We ran GGA-PBE on a neutral Te vacancy in MgTe (Fm-3m) (54-atom cell) and found that its average displacement of first-nearest-neighbor atoms away from the defect site is 0.161 angstrom and its largest atomic shift in the host crystal is 0.161 angstrom.
When the (010) facet of Ge3 Si2 Sn1 (Imm2, No. 44) (18.2 Å film, hydrogen-capped) is calculated with HSE, the electron affinity (EA) is 3.38 eV.
When Al1 Ga2 Sb3 (P3m1, No. 156) is calculated with GGA-PBEsol, the cell length a is 4.339 angstrom and the cell parameter along the c axis is 10.60 angstrom.
When the (010) facet of orthorhombic magnesium germanium nitride (6.7 Å film) is calculated with GGA-PBE, the surface energy is 1.61 J m-2.
When the (10-10) surface of MgZnO2 (R-3m) (3.5 Å film) is calculated with r²SCAN, the avg. NN distance rNN is 1.976 angstrom, the z_max − z_min of the slab's atomic positions is 2.283 angstrom and the shortest interatomic contact is 1.953 angstrom.
We ran GGA-PBEsol on the (001) facet of B11 TiCu (5.8 Å film) and found that its density of states within about 0.2 eV of the Fermi energy is 2.284 states/eV per atom.
When Au1 Ca3 (Pnma) is measured, the volume is 33.03 Å³/atom (diffraction). When Au1 Ca3 (Pnma, No. 62) is calculated with GGA-PBE, the cell volume per atom is 32.6 Å³ per atom.
When a two-dimensional structure of Pb1 S2 Sn1 (P2_1/m, No. 11) (1 layer) is calculated with LDA, the orientationally averaged effective hole mass (harmonic average) is 0.218 m_e.
We ran GGA-PBEsol on the (001) surface of ZrTiSi4 (P2/c) (4.3 Å film) and found that its density of states within about 0.2 eV of the Fermi energy is 0.498 states/eV per atom.
We ran GGA-PBE on the (001) facet of rocksalt titanium monocarbide (6.4 Å film) and found that its density of states within about 0.2 eV of the Fermi energy is 0.194 states/eV per atom.
When the (010) surface of GeSi2N4 (P21/m) (4.4 Å film) is calculated with PBE0@PBE, the calculated Eg is 2.67 eV.
When a two-dimensional structure of S1 Se1 W1 (P-3m1, No. 164) (4 layers) is calculated with LDA, the electron affinity (EA) is 3.86 eV.
We ran r²SCAN on the (001) facet of vanadium dioxide(B) (12.3 Å film) (remark: doubtful: it includes the strain energy of another functional's geometry) and found that its surface energy is 0.63 J m-2.
Experiment gives undoped SiC (6H, P63mc) a band gap of 3.05 eV. We ran HSE on P substituting for Si (site 2 of 3) in 6H-SiC (P63mc) (1 in 24) and found that its calculated largest eigenvalue gap in the neighborhood of the Fermi level is 2.568 eV and its calculated energy separation between the highest filled and lowest empty states is 0.000 eV.
In the lab, InGaZnO4 (phase not stated) shows an electronic permittivity of 3.6. When IGZO (Imma, No. 74) is calculated with GGA-PBEsol, the ⟨ε∞⟩ is 4.521 and the direction-averaged n(0) is 2.126.
We ran r²SCAN on Al1 C1 Mn2 Sc1 (P4/mmm, No. 123) and found that its magnetization M is 1.48 μ_B/atom.
When the (11-20) facet of Nb1 Si2 Zr1 (R-3m, No. 166) (3.7 Å film) is calculated with GGA-PBE, the avg. NN distance rNN is 2.486 angstrom, the z_max − z_min of the slab's atomic positions is 2.307 angstrom and the shortest interatomic contact is 2.452 angstrom.
When the (11-20) facet of Cu2 Pt1 (P-3m1, No. 164) (4.0 Å film) is calculated with GGA-PBE, the avg. NN distance rNN is 2.529 angstrom, the z_max − z_min of the slab's atomic positions is 2.657 angstrom and the shortest interatomic contact is 2.455 angstrom.
When bulk ZrO2 (P21/c) is measured, the band gap is 5.5 eV. We ran HSE on the (100) facet of rutile-type zirconium oxide (9.7 Å film) and found that its calculated Eg is 5.58 eV.
We ran TPSS on ordered Si0.5Ge0.5O2 (P2_1/c, No. 14) (remark: doubtful: it includes the strain energy of another functional's geometry) and found that its E_form is -2.20 eV atom⁻¹.
Experiment gives AlN (wurtzite, P63mc) an electron affinity of 1.9 eV (298 K). When the (110) facet of cubic aluminum nitride (F-43m, No. 216) (6.2 Å film) is calculated with PBE+D3, the electron affinity (EA) is 3.24 eV.
When Si_P in vanadium oxyphosphate (C2/m, No. 12) (1 in 4) is calculated with GGA-PBEsol, the cell length a is 9.019 angstrom, the unit cell dimension b is 6.229 angstrom, the cell parameter along the c axis is 6.237 angstrom, the doped-site bond distance d_avg, averaged over the 4 nearest neighbours is 1.640 angstrom and the relative change in mean atomic volume is 2.153 %.
When Ge1 Si1 W1 (I4mm, No. 107) is calculated with GGA-PBEsol, the density of states within about 0.4 eV of the Fermi energy is 0.213 states/eV per atom.
We ran r²SCAN on the (110) facet of Heusler TiCo2Sn (6.4 Å film) (remark: doubtful) and found that its work function φ is 4.39 eV.